Computed values

| compound | symmetry | method | bulk modulus [GPa] | experiment |
|---|---|---|---|---|
| Zn₃S₂Te | I4̄m2 | DFT-LDA | 84 | - |
| NbY₃O₇ | Cmcm | DFT (PBEsol) | 149 | - |
| GaTiSc₂C | P4/mmm | MACE-MPA-0 (machine-learned potential) | 108 | - |
| NiRhW₂ | Pmm2 | DFT (PBEsol) | 303 | - |
| CaAl₂SiSn | P3m1 | PET-OMAD-S (machine-learned potential) | 51 | - |
| MoBaO₄ | Cmcm | DFT (PBEsol) | 40 | MoBaO4 (scheelite, I41/a): bulk modulus 56 GPa (high-pressure synchrotron powder X-ray diffraction) |
| HgCd₂S₂Se | Imm2 | DFT (PBEsol) | 58 | - |
| TiSi3C4 | P-4m2 | DFT (PBEsol) | 205 | - |
| Ga₃P₃Te₄Se₂ | P1̄ | PET-OMAD-S (machine-learned potential) | 56 | - |
| AgCuF6 | P312 | DFT (PBEsol) | 69 | - |
| ZnPt₂La₂ | Immm | r2SCAN meta-GGA | 98 | - |
| Ta4GeC2P | P-6m2 | DFT (PBEsol) | 241 | - |
| BiSn₂Cd₂As₃ | C2 | PET-OMat-S+D3(BJ) (machine-learned potential) | 41 | - |
| Nb2Mn3Sn | R-3m | DFT (PBEsol) | 208 | - |
| Zn₂HgS₂Te | P3m1 | DFT (PBEsol) | 60 | - |
| Zn₃Cd₂S₂Se₃ | R3m | Stillinger-Weber (force field) | 67 | - |
| TlKSeS | Ima2 | PET-OMAD-S (machine-learned potential) | 22 | - |
| AlGa₂P₂N | Cm | DFT (PBEsol) | 105 | - |
| AlGaN2 | Cm | r2SCAN meta-GGA | 204 | - |
| Al₄InN₃As₂ | I4̄m2 | DFT (PBEsol) | 121 | - |
| Ga7As4Sb3 | R3m | PET-OMat-S+D3(BJ) (machine-learned potential) | 57 | - |
| Cd3Hg2STe4 | R3m | DFT (PBEsol) | 44 | - |
| Pd₈Mo₃Nb | C2/m | PET-OMat-S (machine-learned potential) | 197 | - |
| HgMg₃Se₄ | P4̄3m | PET-OMAD-S (machine-learned potential) | 47 | - |